Simulation summary

PBE run on FeIn₂S₄ (I4₁/amd, no. 141), Cr on the Fe site (CrFe), 1 in 4 finished: electronic density of states near the Fermi level (within about 0.4 eV) = 0.443 states/eV per atom, spin polarisation in the vicinity of the Fermi level = -36.57 %, total spin magnetic moment of the cell = 15.95 μB, maximum spin magnetic moment on a single atom = 3.420 μB
r2SCAN+D4 run on Ga₄AsPSb₂ (Pm, no. 6), neutral P on the Ga site (PGa) (site 1 of 4), 32-atom cell, from the pure elements (remark: doubtful: it includes the strain energy of another functional's geometry) finished: defect formation enthalpy ΔHf = 2.2 eV
r2SCAN+rVV10 run on Mo₄S₂Se₃Te₃ (P3m1, no. 156) finished: unit-cell edge length a = 3.355 angstrom, cell length c = 26.69 angstrom
LDA run on In₃Ga₃Se₄Te₂ (Cm, no. 8) (remark: doubtful: it includes the strain energy of another functional's geometry) finished: enthalpy of formation = -0.4 eV/atom
PBEsol run on NiAlO₃ (R3̄, no. 148) finished: mean atomic volume = 9 Å3/atom
LDA run on PtS2 (P-3m1), sheet, 2 layers finished: computed direct band gap = 1.143 eV
PBEsol run on MgCdS2 (P3m1), (11-20) surface, 6.1 Å film finished: electron affinity χ = 3.6 eV
WC run on Au finished: mean atomic volume = 17 Å3/atom; vs lab value: volume = 16.88 Å³/atom (293 K, diffraction)
r2SCAN+SOC run on lautite (CuAsS) finished: electronic density of states near the Fermi level (within about 0.4 eV) = 0.070 states/eV per atom
PBE run on ordered Hf₀.₅Zr₀.₅O₂ (I4₁/a, no. 88), neutral vacancy on the O sublattice (VO), 24-atom cell, from the pure elements finished: defect formation enthalpy ΔHf = 5.9 eV
PBE run on MoGe₂, film with its surfaces parallel to the (001) planes, about 8 Å thick, with Al for the outermost Ge finished: work function φ = 3.6 eV
PBEsol run on Pb₂HfZrO₆ (P4/mmm, no. 123) finished: C44 = 68.52 GPa, ω_max(Γ) of the simulation cell = 816.7 cm^-1
PBEsol run on CoCu (001) surface (Pmmn, no. 59), 5.0 Å film finished: surface energy γ = 2.1 J m-2
LDA run on PbBrI (P3m1, no. 156), ultrathin sheet, 1 layer finished: cleaving energy = 0.1 J m-2
LAK run on MnFe₂Co (P4mm, no. 99) finished: magnetic moment = 2.7 μB/atom
PET-OMat-S (machine-learned potential) run on Co (Fm-3m) finished: shear modulus (VRH average) = 97.32 GPa, VRH Young's modulus = 244.9 GPa, C11 = 240.7 GPa, C12 = 132.7 GPa, C44 = 144.3 GPa, Voigt-Reuss-Hill Poisson ratio ν_VRH = 0.258; vs lab value: Young's modulus = 199.7 GPa (β (fcc), 298 K), C11 = 225 GPa (298 K), C12 = 160 GPa (298 K), C44 = 92 GPa (298 K), Poisson's ratio = 0.337 (β (fcc), 298 K); Co (P63/mmc): shear modulus = 77.47 GPa (polycrystal, averaged literature data, extrapolated to 0 K with empirical linear temperature law)